According to r²SCAN+U and HSE06, monoclinic MgCoMnO4 (P2/m) has a static relative permittivity of 10.6.
At the r²SCAN+SOC level, free holes in β-NaFeO2-type MgSnN2 shows a thermopower S with 1e+18 carriers/cm³ at 900 K of 765 μV K⁻¹, a thermopower S with 1e+19 carriers/cm³ at 900 K of 568 μV K⁻¹, a thermopower S with 1e+20 carriers/cm³ at 900 K of 372 μV K⁻¹ and a thermopower S with 1e+21 carriers/cm³ at 900 K of 195 μV K⁻¹.
According to r2SCAN meta-GGA, Mg2SnS4 (Pnma) has a pressure shift rate of the highest-frequency vibrational mode of 6.2 cm-1/GPa, a Grüneisen constant of the highest-frequency vibration of 0.84, a minimum Grüneisen coefficient of vibrational modes with wavenumbers of at least 50 cm-1 of -0.6 and a K_0 of 54 GPa.
According to r²SCAN+SOC, orthorhombic CuGaTeSe (I2_12_12_1) (remark: The undoped crystal's own electrons and holes change the coefficient by 10 μV/K or more up to 10¹⁸ per cm³ at 600 K and up to 10¹⁹ at 900 K, and the second set's often at heavier doping and lower temperature too. Those values, of which some even have their sign reversed, hang on the gap, and on giving electrons and holes the same relaxation time. r2SCAN usually makes a gap too narrow. HSE06 gives these bands a gap of 1.09 eV) has an undoped electrical conductivity over relaxation time along the a axis at 300 K of 0.00012 ×10¹⁸ per Ω m s, an undoped electrical conductivity over relaxation time along the a axis at 600 K of 0.033 ×10¹⁸ per Ω m s, an undoped electrical conductivity over relaxation time along the a axis at 900 K of 0.27 ×10¹⁸ per Ω m s, an undoped electrical conductivity over relaxation time along the b axis at 300 K of 0.00011 ×10¹⁸ per Ω m s, an undoped electrical conductivity over relaxation time along the b axis at 600 K of 0.029 ×10¹⁸ per Ω m s and an undoped electrical conductivity over relaxation time along the b axis at 900 K of 0.25 ×10¹⁸ per Ω m s.
At the r²SCAN+SOC level, GeAs4Se7 (P-3m1) (remark: The undoped crystal's own electrons and holes change the coefficient by 10 μV/K or more up to 10¹⁹ per cm³ at 600 K and up to 10²⁰ at 900 K, and the second set's often at heavier doping and lower temperature too. Those values, of which some even have their sign reversed, hang on the gap, and on giving electrons and holes the same relaxation time. r2SCAN usually makes a gap too narrow. HSE06 gives these bands a gap of 0.66 eV) shows a Seebeck coefficient α at 300 K without doping of -188 μV K⁻¹, a Seebeck coefficient α at 600 K without doping of -71 μV K⁻¹ and a Seebeck coefficient α at 900 K without doping of -50 μV K⁻¹.
According to r²SCAN+rVV10, γ′-GaSe (R-3m) has a formation energy from the elements of -0.67 eV per atom. Experiment gives GaSe (P-6m2) a formation enthalpy of -159 kJ/mol, or -0.824 eV/atom (298 K).
According to r²SCAN+U, monoclinic Co2Ta2O7 (C2/m) (remark: has imaginary modes) has a most imaginary phonon frequency of -95 cm^-1, a maximum phonon frequency of 1009 cm^-1 and a highest zone-center longitudinal optical phonon frequency of 1008 cm^-1.
At the r²SCAN+SOC level, wurtzite CdSe (P63mc) (remark: The undoped crystal's own electrons and holes change the coefficient by 10 μV/K or more up to 10¹⁸ per cm³ at 900 K, and the second set's often at heavier doping and lower temperature too. Those values hang on the gap, and on giving electrons and holes the same relaxation time. r2SCAN usually makes a gap too narrow. HSE06 gives these bands a gap of 1.45 eV) shows an undoped Seebeck coefficient at 600 K in the density-of-states scattering model of -852 μV K⁻¹ and an undoped Seebeck coefficient at 900 K in the density-of-states scattering model of -562 μV K⁻¹.
According to r²SCAN and r²SCAN+rVV10, defect chalcopyrite CdIn2Se4 (I-4) has a highest infrared-active longitudinal optical mode frequency of 233 cm^-1.
According to r2SCAN meta-GGA, rhombohedral Ba2AlRuO6 (R-3m) (at T = 300 K) has a 50% quantile of the κ_L-weighted phonon frequency distribution for a 100 nm grain size of 77 cm^-1 and a 90% quantile of the κ_L-weighted phonon frequency distribution for a 100 nm grain size of 301 cm^-1.
According to r2SCAN meta-GGA, monoclinic Ag2MgSiSe3S (Cm) (remark: signs depend on the cell's orientation) has an e11 of -0.03 C/m2, an e12 of 0.01 C/m2, an e13 of 0.03 C/m2, an e15 of -0.19 C/m2, an e24 of 0.22 C/m2 and an e26 of 0.02 C/m2.
At the r²SCAN+U level, orthorhombic CuMnVO4 (Cmcm) (remark: without LO-TO splitting) shows a top zone-centre optical mode of 827 cm^-1.